With PET-OMat-S (machine-learned potential), we obtain for defect chalcopyrite CdGa2Te4 (space group I-4) a volume of 33.8 A^3/atom. When it is measured, the volume is 31.32 Å³/atom (diffraction).

With PBEsol, we obtain for ScY2P (space group R-3m) a θD from elastic constants of 277.2 K.

Calculations on GaNbO4 (space group C2/m, #12) with HSE06 yield a theoretical lowest direct band-gap energy E_dir of 5.409 eV.

With PBEsol, we obtain for BaPdAgGa (space group R3m, #160) a θD from elastic constants of 191.5 K.

With PBEsol, we obtain for ZrNiGe (space group P4/nmm, #129) a lowest q = 0 optical phonon frequency ν_opt (minus sign if imaginary) of 112.2 1/cm, a 300 K lattice-scattering resistivity in the basal plane of 28.92 μΩ-cm, an e-ph resistivity at room temperature (I ∥ c) of 55.75 μΩ-cm, an EPC constant λ of 0.214 and an electron mean free path at room temperature of 6.980 nm.

Calculations on ordered ZnTe0.5Se0.5 (space group Cm, #8) with r2SCAN yield a theoretical VBM–CBM gap of 1.58 eV. Measurements on ZnTe0.5Se0.5 (alloy, F-43m) find a band gap of 2.3 eV.

Calculations on Sc3Pt2Ga (space group P4/mmm) with r2SCAN+SOC yield a volume of 18.0 A^3/atom.

With GFN1-xTB (tight binding), we obtain for NbPtS3Se (space group P3m1, #156) (remark: doubtful: it relaxed to a cell whose proportions differ from the given one's by over 8%) an electronic DOS in a window of about ±0.2 eV centered on the Fermi energy of 1.172 states/eV per atom.

With HSE06, we obtain for PdAuCoSn2 (space group P3m1, #156) (remark: without LO-TO splitting) a top zone-centre optical mode of 214 1/cm.

With PBEsol, we obtain for ordered Rb0.5Na0.5ZnP (space group P-3m1, #164) (remark: doubtful) an εs of 13.3.

With r2SCAN+D4, we obtain for SrCaCdI6 (space group P312, #149) (remark: doubtful) an electron effective mass of 0.48 mₑ.

With r2SCAN, we obtain for TiAuZnGa (space group Pmmm, #47) an intrinsic resistivity at 300 K of 16.4 μΩ-cm.

With PBEsol, we obtain for M'-YTaO4 (+1% biaxial strain in the (100) plane) an εs of 16.8.

Calculations on BaIn2AgZn (space group I4mm) (on the lattice of BaMg2AgZn) with HSE06 yield an electronic DOS in a window of about ±0.2 eV centered on the Fermi energy of 0.452 states/eV per atom.

Calculations on Zn2Al (space group Cmmm, #65) with r2SCAN yield a volume of 15.0 A^3/atom.

Calculations on ordered Ti0.5Zr0.5VN2 (space group P3m1, #156) (on the lattice of TiNbV2N4) with PBEsol yield an electronic DOS in a window of about ±0.2 eV centered on the Fermi energy of 0.500 states/eV per atom.

Calculations on Ta5MoCN5 (space group P3m1, #156) with PBEsol+DMFT yield a largest lasting magnetic moment of any d shell in the paramagnetic regime of 0.022 Bohr magnetons, a max. instantaneous d moment of 1.677 Bohr magnetons and a quasiparticle mass enhancement factor m*/mb of 1.033.

With Stillinger-Weber (force field), we obtain for ordered Cd0.5Hg0.5S0.5Te0.5 (space group Pmm2, #25) (+1.6% biaxial strain in the (001) plane) a lowest q = 0 optical phonon frequency ν_opt (minus sign if imaginary) of 43.83 1/cm.

With PBEsol, we obtain for SrTaIr2Al (space group I-4m2, #119) an elastic stiffness coefficient c33 of 199.3 GPa, an elastic stiffness coefficient c44 of 39.14 GPa, an unscreened plasma energy averaged over polarisation directions of 3.325 eV, an intraband plasma frequency ωp (E ∥ ab) of 3.390 eV, a ħω_p,c of 3.190 eV and a direction-averaged ρλ of 16.39 10⁻¹⁶ Ω m².

Calculations on CaO2 (space group Immm, #71) with PBEsol yield a lowest q = 0 optical phonon frequency ν_opt (minus sign if imaginary) of 222.7 1/cm, a mean electronic dielectric constant ε∞ of 3.304 and an isotropically averaged refractive index n(λ → ∞) of 1.818. As measured, CaO2 (tetragonal, I4/mmm) has a refractive index of 1.895 (at 589 nm).

With WC, we obtain for Si2SnGe (space group Cc) (+2% uniaxial strain along [001]) a volume of 24.1 A^3/atom.

Calculations on tetragonal SrC2 (space group I4/mmm) (-1.5% biaxial strain in the (001) plane) with MACE-MPA-0+D3(BJ) (machine-learned potential) yield a volume of 18.0 A^3/atom. Experiment gives unstrained SrC2 (I4/mmm) a volume of 19.09 Å³/atom (diffraction).

With PET-OMat-S (machine-learned potential), we obtain for ZnSnBi2 (space group I-42d, #122) a Voigt–Reuss–Hill shear modulus of 14.51 GPa, a Hill-averaged Young's modulus of 38.20 GPa, an elastic stiffness coefficient c11 of 44.75 GPa, an elastic stiffness coefficient c12 of 28.89 GPa, an elastic stiffness coefficient c13 of 29.26 GPa and an elastic stiffness coefficient c33 of 47.51 GPa.

Calculations on ordered Cd0.8Zn0.2Se0.2Te0.8 (space group R3m, #160) with r2SCAN (remark: doubtful: two programs disagree under PBEsol) yield a κph ∥ c at room temperature of 4.007 W/(m·K).

With r2SCAN, we obtain for Pb5SnTe6 (space group C2/m) (remark: without LO-TO splitting) a top zone-centre optical mode of 107 1/cm.

With LDA, we obtain for ZrSSe (space group P21/m, #11) a lowest q = 0 optical phonon frequency ν_opt (minus sign if imaginary) of 71.04 1/cm.

With TM, we obtain for ordered Ga0.2Al0.8As0.2Sb0.8 (space group R3m, #160) (-3% biaxial strain in the (0001) plane) (remark: doubtful: the cell isn't fully relaxed) an energy relative to the unstrained structure of 19.06 meV atom⁻¹ and a mean in-plane normal stress in the tension-positive convention of -3.826 GPa.

With r2SCAN, we obtain for L12 Pt3Sn an electronic DOS in a window of about ±0.2 eV centered on the Fermi energy of 0.291 states/eV per atom and an average band velocity magnitude at EF of 3.206 10⁵ m/s.

With HSE06+D3, we obtain for BF2 (space group P21/c, #14) a theoretical lowest direct band-gap energy E_dir of 6.837 eV.

Calculations on ordered CdPbS1.5Te0.5 (space group R3m, #160) with HSE06 yield a theoretical lowest direct band-gap energy E_dir of 1.521 eV.

Calculations on HfZr2Ta3Mn6 (space group Cmmm, #65) with r2SCAN yield a net magnetization of 0.14 μ_B/atom.

Calculations on InGa2BSb4 (space group R3m) with HSE06 yield a heat of formation of 0.08 eV atom⁻¹.